{"formula": "GaMnAu₂", "sg": "I4/mmm, No. 139", "xc": "DFT (r2SCAN)", "maximum local magnetic moment [μ_B]": 4.16, "magnetic polarization J [T]": 0.00, "spin polarization ratio at the Fermi energy (absolute value) [%]": 0.0, "energy gain of the FM state over the most stable alternative spin configuration [meV per magnetic atom]": -9}
{"formula": "RhRuLaAs₂", "sg": "I-4m2, No. 119", "xc": "DFT (r2SCAN)", "bulk modulus [GPa]": 112}
{"formula": "CdCs₃I₅", "sg": "I4/mcm, No. 140", "xc": "r2SCAN+rVV10", "formation energy from the elements [eV atom⁻¹]": -1.45}
{"formula": "Be₄OF₆", "sg": "P6₃mc, No. 186", "xc": "DD-r2SCANH", "calculated band-gap energy [eV]": 14.55}
{"formula": "demicheleite-(I) (bismuth sulfoiodide)", "sg": "Pnma, No. 62", "xc": "r2SCAN+rVV10", "formation energy from the elements [eV atom⁻¹]": -0.50, "measured": "formation enthalpy = -121.2 kJ/mol, or -0.4187 eV/atom (powder, 298 K, EMF with an ionic-liquid electrolyte)"}
{"formula": "GaLi₃", "sg": "R-3m, No. 166", "xc": "DFT (PBE)", "ρ [g/cm³]": 2.34, "signed distance to the hull of all other phases (positive above) [meV per atom]": 4, "cohesion energy [eV atom⁻¹]": 2.09, "electronic DOS g(E_F) [per eV per atom]": 0.25}
{"formula": "Tl3NiO6", "sg": "Cmc21", "xc": "r2SCAN+U", "ρ [g/cm³]": 9.50, "signed distance to the hull of all other phases (positive above) [meV per atom]": 128, "electronic DOS g(E_F) [per eV per atom]": 0.02}
{"formula": "PbGe2O6", "sg": "P-31m", "xc": "r2SCANh", "magnetic moment per atom [μB/atom]": 0.00}